triclinic HfZrTi2O8 (hafnium zirconium titanium oxide) (P1) by HSE06 -> calculated band gap 4.5 eV
alpha-germanium monotelluride, (11-20) face, 6.2-Å-thick slab by HSE06 -> calculated band gap 0.8 eV [measured: bulk GeTe (R3m): optical gap = 0.8 eV (crystalline, approximate absorption edge, probably Burstein-shifted above the true gap)]
cubic intermetallic AgCo3 (Pm-3m) by PBE -> calculated band gap 0.0 eV
α-tin(II) selenide (Pnma) by HSE06@PBE (remark: doubtful: the step to a band edge, which was taken from another method's bands, may not hold here) -> calculated band gap 1.1 eV [measured: band gap = 0.9 eV (approximate)]
rhombohedral MgGeTi2O6 (R3) by GW (G0W0 from PBE) -> calculated band gap 2.8 eV
Pb2SSe (R-3m) by HSE06@PBE -> calculated band gap 0.6 eV [measured: PbS0.5Se0.5 (alloy, Fm-3m): band gap = 0.33 eV (300 K)]
α-quartz silicon dioxide (P3_221), (0001) face, 9.1-Å-thick slab by HSE06 -> calculated band gap 5.5 eV [measured: bulk SiO2 (quartz, P3121): band gap = 9.0 eV (approximate)]
monoclinic Sc3In2N5 (scandium indium nitride) (C2/m), (110) face, 9.1-Å-thick slab by PBE0+D3(BJ) -> calculated band gap 2.3 eV
trigonal GaAlN2 (gallium aluminum nitride) (P3m1), (11-20) face, 6.3-Å-thick slab by HSE06@PBE -> calculated band gap 3.4 eV
rhombohedral Al2TeSe (R3m) by HSE06 -> calculated band gap 1.6 eV
Zr5CN4 (C2/m), (100) surface, 18.7 Å film by WC -> calculated band gap 0.0 eV
tantalum metal (Ta), thin (110)-oriented layer, approximately 14 Å thick, with Mo on the outermost Ta sites by r2SCAN -> calculated band gap 0.0 eV